Rb2CrCl4 (I4/mmm): theory against experiment

Volume. Calculations give 30.11 Å³/atom with HSE06, 29.09 Å³/atom with r²SCAN+U, 29.78 Å³/atom with HISS, 29.7 Å³/atom with PET-OMat-S (machine-learned potential), 28.04 Å³/atom with r²SCAN+rVV10, 28.19 Å³/atom with r²SCAN+U+rVV10, 29.62 Å³/atom with SevenNet-0 (machine-learned potential), 29.68 Å³/atom with MACE-MPA-0 (machine-learned potential), 27.63 Å³/atom with PBEsol, 28.2 Å³/atom with vdW-DF-cx and 28.85 Å³/atom with r2SCAN. Experiment gives 29.78 Å³/atom (diffraction).